| Crystal | Symmetry | System | Method | Remark | Result | measured |
|---|---|---|---|---|---|---|
| WNi7 | I4/mmm | - | vdW-DF-C09 | - | density of states within about 0.2 eV of the Fermi level 0.996 states/eV per atom | - |
| Ag3Hg | Pm-3m | - | LDA | - | volume 17.0 Å³/atom | - |
| Fe<sub>4</sub>IrIn<sub>5</sub> | #123 | - | PBEsol | - | calculated band gap 0.00 eV | - |
| Mo<sub>2</sub>CrSi<sub>6</sub> | #21 | - | r2SCAN | - | formation energy -0.35 eV/atom | - |
| KRbSe2O8F2 | P1 | -2% biaxial strain in the (010) plane | HSE06 | - | calculated band gap 5.68 eV | - |
| UAuCu<sub>4</sub> | #216 | - | r2SCAN | not the ground state; doubtful | volume 15.0 Å³/atom | - |
| MnGe2 | I4/mcm | - | PBEsol | - | density 7.861 g/cm³; mean distance to the nearest neighbour 2.509 Å; lattice constant a 5.855 Å; lattice constant c 4.935 Å; mean distance from the Mn site to its 10 nearest neighbours 2.518 Å | - |
| W<sub>2</sub>C (tungsten semicarbide) | #162 | - | rSCAN | - | volume 12.5 Å³/atom | - |
| Pt<sub>5</sub>Al<sub>6</sub> | #71 | - | r2SCAN | - | density 11.38 g/cm³; mean distance to the nearest neighbour 2.572 Å; lattice constant a 4.207 Å; lattice constant b 6.259 Å; lattice constant c 12.60 Å; mean distance from the Pt site to its first shell of neighbours 2.785 Å | - |
| SnPtS<sub>4</sub> | #156 | - | rev-vdW-DF2 | - | lowest optical phonon at the zone centre (negative if imaginary) 30.40 cm⁻¹ | - |
| C<sub>14</sub>H<sub>12</sub>Cl<sub>6</sub>Si<sub>2</sub> | #2 | at 0.5 GPa | rVV10 | - | volume 12.6 Å³/atom | C14H12Cl6Si2 (P-1) at ambient pressure: volume 13.78 Å³/atom (293 K, diffraction) |
| beta-tin(II) selenide | - | +3% biaxial strain in the (001) plane, other dimensions held | AK13 | - | calculated band gap 0.97 eV | unstrained SnSe (orthorhombic distorted rock salt): band gap 0.9 eV (300 K, indirect) |